First-principles data

* La2ScFeO6 (#187): HSEsol calculated band gap 2.08 eV
* HfAlS2 (#166), on the lattice of HfInS2: MACE-MPA-0 (machine-learned potential) (remark: doubtful: a control may not isolate what it is meant to, or may not be quite as described) elastic stiffness coefficient c44 1.81 GPa
* Zn4Si3GeO12 (#2): DSH calculated minimum direct energy gap 6.473 eV
* YZrPt2 (#123): MS2 DOS near EF (about ±0.2 eV) 0.850 states/eV per atom, mean magnitude of the group velocity on the Fermi surface 4.402 10⁵ m/s
* SrCu2SiS4 (#112), at 4.5 GPa: r2SCAN (remark: doubtful) CBM effective mass 0.42 m_0
* MgHf2C (#160), on the lattice of MgTi2C: r2SCAN average distance from each atom to its closest neighbor 2.399 angstrom, mean Hf-site bond distance (CN = 3) 2.183 angstrom
* Ta4VMn5 (#123), +2% biaxial strain in the (001) plane: r2SCAN calculated band gap 0.00 eV
* C8H2F4Se4 (C2/m), at 4.5 GPa: LDA calculated band gap 1.11 eV
* LiBi4Nb3O14 (#15): CAM-B3LYP calculated minimum direct energy gap 7.005 eV; vs measured: band gap 3.0 eV (UV-visible spectra)
* NbW6Al (#166): LDA cell volume per atom 15.5 Å3/atom
* VSeTe (#156): HSE06 calculated band gap 0.00 eV
* PbBr4 (#15), at 8 GPa: rVV10 (remark: doubtful: the gap is so narrow that the bands may be crossed or inverted) calculated band gap 0.10 eV